First-principles data

Task: estimate the PBEsol result for a (010) slab of barium silver hafnium oxide (BaAg2HfO4) in C2/m (6.8 Å film).
Answer: mean NN distance 2.063 Å, height difference between the highest and lowest nuclei in the film 5.587 Å and minimum atomic pair distance r_min 1.941 Å

Task: estimate the PBEsol+D3(BJ) result for a (001)-oriented film of intermetallic CaAg (about 14 Å thick).
Answer: vacuum work function 3.12 eV

Q: What does PET-MAD-S 1.6 (machine-learned potential) give for a (010) slab of intermetallic NbMo5 in Cmmm (8.9 Å film)?
A: The surface energy σ is 2.83 J m⁻².

Task: estimate the PBEsol result for AlB2-type ZrB2 in P6/mmm.
Answer: V/N 10.1 Å³/atom
Experiment gives it a volume of 10.18 Å³/atom (diffraction).

Q: What does LDA give for a (110) slab of lead telluride (PbTe) in Fm-3m (18.1 Å film)?
A: The E_vac − E_CBM is 4.31 eV.
Measurements on PbTe (Fm-3m) find an electron affinity of 4.7 eV.

Task: estimate the PW91 result for a (11-20) slab of O3-CoNaO2 (4.4 Å film) (remark: doubtful: it includes the strain energy of another functional's geometry).
Answer: surface energy σ 1.53 J m⁻²

Task: estimate the HSE06@PBE result for a sheet of W2MoS4Se2 (remark: doubtful).
Answer: ionization potential (IP) 6.01 eV

Q: What does PBE+D3(BJ) give for a 2D sheet of ordered As2S1.5Se1.5 in Cm (1 layer) (remark: doubtful)?
A: The ionization potential (IP) is 5.19 eV.

Q: What does PBE give for the (100) surface of Li3AgCl3Br in I4mm (12.9 Å film)?
A: The E_vac − E_CBM is 3.20 eV.

Task: estimate the r2SCAN result for a neutral titanium vacancy defect (v_Ti) in zirconium titanium nitride (ZrTi2N3) in I4/mmm (30-atom cell, from the pure elements).
Answer: defect formation energy 2.42 eV

Q: What does PBEsol give for a (100) slab of ordered ZnSe0.5Te0.5 in Pmn2_1 (8.3 Å film)?
A: The ionization potential (IP) is 5.57 eV.

Q: What does PBE give for a neutral Se vacancy (site 3 of 5) in Cd6Se5Te in P1 (24-atom cell, from the pure elements) (remark: doubtful: it includes the strain energy of another functional's geometry)?
A: The defect formation energy is 2.46 eV.

Task: estimate the PBEsol result for a phosphorus-for-sulfur substitution (P_S) (site 1 of 2) in La2SrS2Se2 in Cc (25% P) (remark: doubtful: the moment doesn't fit the electron count, so bands are partly filled on this k-mesh).
Answer: computed largest E_g near the Fermi energy 0.807 eV and computed E_LUMO − E_HOMO 0.000 eV

Q: What does PBE give for the (11-20) surface of InBPSb in P3m1 (3.9 Å film)?
A: The computed energy gap is 0.91 eV.

Q: What does WC give for a 2D sheet of chromium chloride (CrCl3)?
A: The maximum atom-resolved spin moment is 2.675 μB.

Task: estimate the PBEsol result for a (0001) slab of alpha-Ti in P6_3/mmc (6.9 Å film).
Answer: surface energy σ 2.21 J m⁻²
When Ti (P63/mmc) is measured, the mean surface energy is 1.7 J/m².

Task: estimate the PBE+D3(BJ) result for ordered Zn0.75Cd0.25Se in I-42m (remark: doubtful: the cell and its end members may not have kept one structure).
Answer: ZnSe–CdSe mixing energy (P4/nmm endmembers as reference) 23.07 meV per atom

Task: estimate the RPBE result for the (110) surface of PbSn4Te5 in I4/mmm (9.7 Å film).
Answer: surface energy σ 0.14 J m⁻²

Task: estimate the PBE0@PBE result for a (100) slab of gallium aluminum tungsten oxide (GaAlWO6) in P-42_1m (4.6 Å film).
Answer: E_vac − E_CBM 4.28 eV

Q: What does SCC-DFTB+LJ (tight binding) give for a neutral carbon vacancy (v_C) in rhombohedral graphite (C) in R-3m (32-atom cell, from the pure elements) (remark: doubtful: it includes the strain energy of another functional's geometry)?
A: The defect formation energy is 8.22 eV.
Measurements on C (graphite, P63/mmc) find a vacancy formation energy of 7 eV.

Q: What does PBEsol give for intermetallic TiZnGa2 in P4/mmm?
A: The electronic DOS in a window of about ±0.4 eV centered on the Fermi energy is 0.332 states/eV per atom.

Q: What does PBE give for a (110) slab of intermetallic NbMo in Pm-3m (11.4 Å film)?
A: The mean NN distance is 2.745 Å, the height difference between the highest and lowest nuclei in the film is 9.005 Å and the minimum atomic pair distance r_min is 2.731 Å.

Q: What does HSE06@PBE give for a sheet of Bi2SeTe2 in R3m (2 layers)?
A: The computed E_g^dir is 0.921 eV.
As measured, bulk Bi2SeTe2 (kawazulite, rhombohedral tetradymite-type, R-3m) has a band gap of 0.3 eV (single crystal, 295 K, infrared reflectance with Kramers-Kronig analysis).

Task: estimate the PBE result for a boron-for-carbon substitution (B_C) in Al2Zr4CS in P-3m1 (1 in 4) (remark: doubtful: it includes the strain energy of another functional's geometry).
Answer: energy of substitution 1.16 eV

Task: estimate the PBEsol result for calcium hafnium arsenide (CaHfAs2) in R-3m (under -0.5% of biaxial strain in the (0001) plane ({111} on the underlying cubic axes)).
Answer: lattice parameter a 3.868 Å and lattice parameter c 20.26 Å

Task: estimate the PBEsol result for a (11-20) slab of ordered Sn0.25Ge0.75 in R3m (8.4 Å film, hydrogen-capped).
Answer: ionization potential (IP) 4.45 eV

Q: What does PBEsol give for an indium-for-zinc substitution (In_Zn) in zinc gallium aluminum oxide (Zn2GaAl3O8) in R-3m (1 in 4)?
A: The computed largest E_g near the Fermi energy is 2.767 eV and the computed E_LUMO − E_HOMO is 0.000 eV.

Task: estimate the vdW-DF-C09 result for an indium-for-tungsten substitution (In_W) in WNbSe2Te2 in P-6m2 (1 in 4) (remark: doubtful: it includes the strain energy of another functional's geometry).
Answer: energy of substitution 2.35 eV

Q: What does revPBE give for a neutral tantalum vacancy defect (v_Ta) in ordered Ta0.5Nb0.5N in Pmm2 (32-atom cell)?
A: The electronic DOS in a window of about ±0.4 eV centered on the Fermi energy is 0.229 states/eV per atom.

Q: What does r2SCAN give for a (11-20) slab of ordered Ge0.75Si0.25 in R3m (4.0 Å film, hydrogen-capped)?
A: The E_vac − E_CBM is 2.71 eV.

Q: What does PET-MAD-S 1.6 (machine-learned potential) give for a (110) slab of rock-salt MgSe (5.8 Å film)?
A: The surface energy σ is 1.00 J m⁻².

Q: What does PBE give for a (110) slab of titanium niobium silicide (TiNbSi4) in F222 (4.2 Å film)?
A: The vacuum work function is 4.09 eV.